First-principles data

PBEsol+SOC predicts that ZnPo (F-43m) has a ΔEf of -0.1 eV atom⁻¹.
PET-OMAD-S (machine-learned potential) gives Mg5Pd4Pt (P4/mmm, no. 123) (shear strain of +1.12% between the [100] and [001] directions) a strain-induced change in total energy of 0.428 meV/atom and a shearing stress of 0.780 GPa.
HSE06 gives Sr3Zr2O7 (I4/mmm) a volume of 15 Å³/atom.
MACE-MPA-0 (machine-learned potential) predicts that Cs2LuInI6 (P4/mmm) has a polycrystalline shear modulus in the Voigt-Reuss-Hill approximation of 6.74 GPa, a Hill Young's modulus EH of 16.39 GPa, a C11 of 29.41 GPa, a C12 of -1.15 GPa, a C13 of 1.24 GPa and a C33 of 25.12 GPa.
vdW-DF2 predicts that ZrTiGe (P-62m, no. 189) (pressure: 15 GPa) has an electronic DOS in a window of about ±0.2 eV centered on the Fermi energy of 0.672 states/eV per atom.
r²SCAN gives Mo2IrAg2Pt3 (Pmm2) an electronic DOS in a window of about ±0.2 eV centered on the Fermi energy of 0.898 states/eV per atom.
OFR2 gives V4AlGa (Cmmm, no. 65) a ΔEf of -0.2 eV atom⁻¹.
MS-PBEl predicts that Ti2Cu3 (P4/nmm, no. 129) has a total magnetic moment per atom of 0.1 Bohr magnetons per atom.
vdW-DF-cx predicts that HfPt3Se5Te3 (P3m1, no. 156) has a computed bandgap of 0.0 eV.
r²SCAN predicts that Ti4W5 (P-3m1, no. 164) has a volume of 16 Å³/atom.
PBEsol predicts that Bi3SbV4O16 (P2) (-0.8% biaxial strain in the (100) plane) has a volume of 13 Å³/atom.
In the lab, unstrained ScCuO2 (3-layer polytype, R-3m) shows an optical gap of 3.88 eV (powder, UV-vis absorption spectra). LDA gives 2H-ScCuO2 (shear strain of +1.5% between the [11-20] and [1-100] directions) a computed Eg^dir of 2.369 eV.
r²SCAN predicts that lonsdaleite silicon (-3.6% biaxial (11-20) strain at constant perpendicular cell length) has a strain-induced change in total energy of 43.38 meV/atom and a mean in-plane stress (negative in compression) of -10.19 GPa.
PBEsol gives LaAuCu4 (F-43m) (remark: without LO-TO splitting) a highest Γ-point phonon frequency of 254 cm⁻¹.
r2SCAN+rVV10 predicts that Ba2VO3H (Immm, no. 71) has a ΔEf of -2.5 eV atom⁻¹.
BLYP predicts that Al2S3 (aluminum sulfide) (I41md, no. 109) has a hole eff. mass (directional harmonic avg.) of 0.874 mₑ.
r²SCAN predicts that ScZn5 (P6/mmm, no. 191) has an electronic DOS in a window of about ±0.2 eV centered on the Fermi energy of 0.332 states/eV per atom.
PBEsol predicts that Sc4InY2P7 (R-3m, no. 166) (pressure: 4.5 GPa) has a volume of 19 Å³/atom.
PBEsol+DMFT predicts that Mn3Cu (Pmmn, no. 59) has a largest screened d-shell local moment in the paramagnetic phase of 1.059 μB, a largest instantaneous d-shell magnetic moment of 2.329 μB and a QP mass enhancement of 2.193.
PBEsol gives MnPt2 (C2/m, no. 12) an electronic DOS in a window of about ±0.2 eV centered on the Fermi energy of 0.759 states/eV per atom and a max. atomic spin moment ms of 3.530 μB.
HSE06 predicts that HfTi2Pt4Sb4 (Ama2, no. 40) has a volume of 22 Å³/atom.
r²SCAN gives TaCo5Al4 (P4/mmm, no. 123) (pressure: 12 GPa) a volume strain εV of -5.030 %.
LDA gives Na2O (Fd-3m) (+2% biaxial strain in the (111) plane, other dimensions held) a strain-induced change in total energy of 3.714 meV/atom and a mean in-plane stress (negative in compression) of 0.734 GPa.
PET-OMat-S (machine-learned potential) predicts that BeZn3SSe3 (Cm) has a bulk elastic modulus of 62 GPa.